Calculated properties

compound, symmetry, functional, bulk modulus [GPa], experiment
ilmenite FeTiO3, R-3, DFT-PBEsol, 202, "bulk modulus 181 GPa (powder, synchrotron X-ray diffraction in a multi-anvil press)"
V, Im-3m, rVV10, 185, bulk modulus 162 GPa
rocksalt RbI, -, MS2, 11, "bulk modulus 11 GPa (295 K, average of room-temperature measurements in Landolt-Börnstein)"
tetragonal Be₁₂Ti, -, vdW-DF2, 129, "bulk modulus 134 GPa (298 K, adiabatic)"
geikielite (MgTiO3), R-3, SCAN, 183, "bulk modulus 161 GPa (single crystal, high-pressure single-crystal X-ray diffraction)"
fcc Ca, Fm-3m, HSE06+D3, 18, "bulk modulus 18.263 GPa (298 K, isothermal)"
α-AlTi₃C₂, -, LAK, 169, bulk modulus 165 GPa (295 K)
tetragonal MoSi₂, -, RPBE, 199, "bulk modulus 188.7 GPa (tetragonal, 298 K, sample density 5.966 g/cm3, about 95% dense)"
La3S4, I-43d, vdW-DF-cx, 85, bulk modulus 71.3 GPa (experimental value quoted in Table 1)
post-perovskite PtCaO₃, -, "PBEsol, Reuss's bound at 300 K, on the crystal relaxed again in that", 155, -
cubic perovskite MnKF₃, -, B3LYP, 64, "bulk modulus 64 GPa (cubic perovskite, 298 K, Murnaghan equation of state fit, X-ray diffraction under pressure)"
helvite (Mn₄Be₃Si₃O₁₂S), -, "r²SCAN+U, Reuss's bound at 300 K", 119, "bulk modulus 111 GPa (helvite, single crystal, single-crystal compression)"
rocksalt NiO, -, DFT-r2SCAN, 219, "bulk modulus 199 GPa (bunsenite, 298 K, isothermal)"
NaBrO3, P213, r²SCAN+D4, 35, "bulk modulus 29.71 GPa (cubic, single crystal, 300 K, Hill average of single-crystal constants, adiabatic, ultrasonic pulse)"
alpha-Sr₃P₂O₈, -, vdW-DF2, 85, "bulk modulus 89.5 GPa (powder, room-temperature synchrotron XRD in multianvil press to 20 GPa)"
rhombohedral Bi₂Se₃, R3̄m, r²SCAN+rVV10, 34, "bulk modulus 32.9 GPa (powder, equation-of-state fit)"
rock-salt PbTe, Fm-3m, vdW-DF2, 33, "bulk modulus 39 GPa (cubic, 298 K)"
Fe3Si, Fm-3m, MS2, 232, -
AlB2-type TaB₂, P6/mmm, revPBE, 296, "bulk modulus 336.3 GPa (AlB2-type hexagonal, powder, equation of state from high-pressure X-ray diffraction)"
Re₂C, P6₃/mmc, PBE0, 452, bulk modulus 405 GPa (powder XRD under compression)
γ-CuI, F-43m, optB86b-vdW, 44, bulk modulus 35.5 GPa
Na₂MgC₂O₆, R3̄, "BLYP, Reuss's bound, as under hydrostatic pressure", 55, "bulk modulus 71.1 GPa (single crystal, synchrotron single-crystal XRD in a diamond-anvil cell to 13.7 GPa)"
half-Heusler CoZrSb, -, vdW-DF3-opt2, 142, bulk modulus 135 GPa
hcp Hf, -, DFT-r2SCAN, 111, bulk modulus 109 GPa (300 K)
α-Al₂O₃, R3̄c, rev-vdW-DF2, 239, "bulk modulus 250 GPa (ceramic, 293 K, 99.8% Al2O3, 0.2% MgO, 96% dense)"
B2 CsCl, -, revPBE, 10, "bulk modulus 17.12 GPa (CsCl structure, Murnaghan fit to 45 kbar, piston displacement compression)"
brucite Mg(OH)2, P-3m1, "optB88-vdW, Reuss's bound, as under hydrostatic pressure", 46, "bulk modulus 40 GPa (brucite, 298 K)"
Ni₂YB₂C, I4/mmm, "PET-OMAD, Reuss's bound at 300 K, on a structure that the potential relaxed and DFT didn't", 185, "bulk modulus 180 GPa (body-centred tetragonal borocarbide, single crystal, resonant ultrasound spectroscopy)"
gray As, R3̄m, AM05, 52, bulk modulus 59 GPa
hcp Ru, P63/mmc, "PET-OMat, Reuss's bound at 300 K, on a structure that the potential relaxed and DFT didn't", 284, "bulk modulus 314 GPa (single crystal, 295 K)"
thenardite-type Cd₂SiO₄, -, optB86b-vdW, 121, "bulk modulus 119.2 GPa (single crystal, 298 K, single-crystal X-ray diffraction in a diamond-anvil cell to 9.51 GPa)"
TiOCl, Pmmn, DFT (LDA), 46, "bulk modulus 31 GPa (orthorhombic layered oxyhalide, ambient-pressure phase, 300 K, synchrotron x-ray powder diffraction)"